Computed values

According to TASK, YLu5O9 (P3m1) has an electron band mass of 0.84 m_e.
According to r2SCAN meta-GGA, ordered GeS0.25Te0.75 (C2/m) (remark: doubtful: the gap is so narrow that the bands may be inverted) has an electron band mass of 0.05 m_e.
According to r2SCAN meta-GGA, ordered Cs0.5K1.5AuP (Pm) has an electron band mass of 0.36 m_e.
At the HSE06 hybrid DFT level, Ga2AlK3O6 (C2/m) shows an electron band mass of 0.36 m_e.
According to DFT (PBEsol), Al2NaS3I (Cm) has an electron band mass of 0.35 m_e.
Measurements on Bi2O2Se (I4/mmm) find an electron mass of 0.13 m_e (in the basal plane, Shubnikov-de Haas oscillations). According to r2SCAN meta-GGA, Bi2O2Se (Immm) has an electron band mass of 0.32 m_e.
At the r2SCAN meta-GGA level, BiAuF4 (I4_1/amd) shows an electron band mass of 1.92 m_e.
According to mTASK, AlInBeSe4 (I-4) has an electron band mass of 0.27 m_e.
According to BLYP, Ge2O3 (P2_1/c) has an electron band mass of 0.95 m_e.
At the DFT-LDA level, CdSr2O3 (Immm) shows an electron band mass of 0.30 m_e.
According to DFT-LDA, ZrCdCu2S2Se2 (Fmm2) has an electron band mass of 0.75 m_e.
At the TASK level, KRb2BP2 (I4/mmm) shows an electron band mass of 0.66 m_e.